Relaxed structures from a DFT study of interstitial Pd in Ta3N5 (Cmcm)

They can include metastable forms and reference structures, such as a clean host or a free molecule. Learned potentials proposed many of the starting structures, and made any amorphous part.

A periodic cell (N50PdTa30, charge +1, net moment 1 μB), relaxed in DD-RSH-CAM with forces of up to 0.18 eV/Å left:
81
Lattice="0 -10.2616 0 0 0 10.2984 -9.6807 -5.1308 0" pbc="T T T"
Ta -7.796 -11.686 0.577
Ta -3.815 -11.687 0.575
Ta -9.666 -6.505 0.601
Ta -5.808 -6.499 0.601
Ta -1.949 -6.508 0.604
N -0.029 -7.141 0.74
N -1.908 -2.011 0.741
N -5.808 -12.144 0.78
N -7.741 -7.126 0.761
N -3.883 -7.123 0.758
N -7.938 -9.8 1.223
N -3.688 -9.8 1.222
N -0.001 -9.79 1.204
N -1.945 -4.661 1.202
N -5.809 -4.629 1.178
Pd -5.813 -9.93 1.417
N -7.757 -12.714 2.548
Ta -0.01 -8.267 2.565
Ta -7.807 -8.227 2.604
Ta -3.832 -8.227 2.599
N -5.813 -7.636 2.55
N -1.921 -7.546 2.568
Ta -5.821 -3.123 2.576
Ta -1.949 -3.136 2.566
N -3.869 -2.45 2.55
N -0.027 -2.414 2.574
N -7.741 -9.777 3.922
N -3.868 -9.778 3.921
N -0.008 -9.781 3.925
N -5.809 -4.66 3.907
N -1.924 -4.651 3.924
N -5.812 -12.251 4.366
N -9.676 -12.242 4.372
N -7.754 -7.101 4.37
N -3.867 -7.1 4.366
N -1.947 -1.982 4.375
Ta -7.751 -11.633 4.518
Ta -3.867 -11.634 4.516
Ta -5.808 -6.506 4.53
Ta -1.918 -6.494 4.53
Ta -0.018 -1.365 4.528
Ta -5.807 -3.748 5.744
Ta -9.677 -14.018 5.758
Ta -7.749 -8.892 5.761
Ta -3.863 -8.893 5.758
Ta -1.935 -3.755 5.758
N -7.737 -13.411 5.901
N -9.678 -8.282 5.902
N -5.803 -8.283 5.898
N -1.929 -8.281 5.904
N -3.871 -3.149 5.9
N -7.752 -10.744 6.349
N -3.865 -10.744 6.348
N -5.805 -5.613 6.341
N -1.931 -5.608 6.358
N -0.007 -0.476 6.358
N -9.669 -12.956 7.715
N -5.802 -12.964 7.71
Ta -7.728 -12.267 7.705
Ta -3.858 -12.268 7.702
N -7.74 -7.834 7.707
N -3.863 -7.835 7.71
Ta -9.671 -7.141 7.706
Ta -5.793 -7.149 7.686
Ta -1.914 -7.142 7.706
N -1.933 -2.695 7.711
N -7.727 -10.742 9.06
N -3.88 -10.743 9.058
N -9.67 -5.62 9.066
N -5.808 -5.606 9.053
N -1.933 -5.621 9.067
N -7.742 -13.407 9.533
N -9.672 -8.293 9.506
N -5.806 -8.254 9.496
N -1.939 -8.295 9.507
N -3.867 -3.146 9.531
Ta -7.755 -8.89 9.648
Ta -3.864 -8.891 9.644
Ta -5.81 -3.782 9.632
Ta -0.015 -8.901 9.662
Ta -1.924 -3.772 9.661

A periodic cell (N50PdTa30), relaxed in DD-RSH-CAM with forces of up to 0.15 eV/Å left:
81
Lattice="0 -10.2616 0 0 0 10.2984 -9.6807 -5.1308 0" pbc="T T T"
Ta -7.764 -11.684 0.592
Ta -3.849 -11.688 0.587
Ta -9.671 -6.517 0.601
Ta -5.81 -6.502 0.598
Ta -1.946 -6.519 0.606
N -5.809 -12.306 0.729
N -0.019 -7.138 0.741
N -1.918 -2.009 0.744
N -7.739 -7.133 0.755
N -3.886 -7.136 0.751
N -7.934 -9.803 1.23
N -3.687 -9.808 1.227
N -0.004 -9.796 1.205
N -5.813 -4.668 1.207
N -1.944 -4.667 1.205
Pd -5.81 -9.868 1.356
N -7.754 -12.713 2.549
N -3.872 -2.452 2.549
Ta -0.014 -8.262 2.558
Ta -7.769 -8.22 2.601
Ta -3.87 -8.221 2.595
N -1.935 -7.555 2.564
N -5.814 -7.467 2.608
Ta -5.82 -3.135 2.554
Ta -1.944 -3.132 2.562
N -0.011 -2.425 2.571
N -7.726 -9.769 3.926
N -3.883 -9.77 3.923
N -0.005 -9.781 3.922
N -1.927 -4.651 3.922
N -5.806 -4.644 3.917
N -9.675 -12.24 4.363
N -5.811 -12.232 4.358
N -7.761 -7.1 4.387
N -3.86 -7.101 4.381
N -1.948 -1.979 4.366
Ta -7.74 -11.625 4.518
Ta -3.877 -11.625 4.516
Ta -5.808 -6.498 4.511
Ta -1.919 -6.497 4.529
Ta -0.015 -1.367 4.527
Ta -5.808 -3.752 5.747
Ta -9.675 -14.018 5.754
Ta -7.748 -8.884 5.768
Ta -3.865 -8.885 5.763
Ta -1.939 -3.755 5.756
N -7.739 -13.406 5.898
N -5.802 -8.273 5.895
N -1.924 -8.282 5.901
N -0.002 -3.153 5.901
N -3.87 -3.144 5.897
N -3.862 -10.742 6.348
N -7.755 -10.742 6.351
N -5.808 -5.591 6.357
N -1.931 -5.608 6.356
N -0.007 -0.477 6.357
N -9.673 -12.96 7.713
N -5.802 -12.966 7.713
Ta -7.729 -12.273 7.712
Ta -3.857 -12.274 7.708
N -7.745 -7.826 7.698
N -3.859 -7.828 7.702
Ta -9.665 -7.147 7.71
Ta -5.791 -7.135 7.686
Ta -1.92 -7.147 7.712
N -1.931 -2.7 7.71
N -7.713 -10.754 9.063
N -3.898 -10.755 9.06
N -9.678 -5.623 9.068
N -5.804 -5.609 9.065
N -1.922 -5.625 9.069
N -5.808 -8.25 9.444
N -7.754 -13.422 9.52
N -9.664 -8.297 9.509
N -1.946 -8.299 9.509
N -3.855 -3.161 9.518
Ta -7.727 -8.903 9.675
Ta -3.894 -8.904 9.671
Ta -0.022 -8.903 9.664
Ta -5.81 -3.762 9.655
Ta -1.918 -3.774 9.665
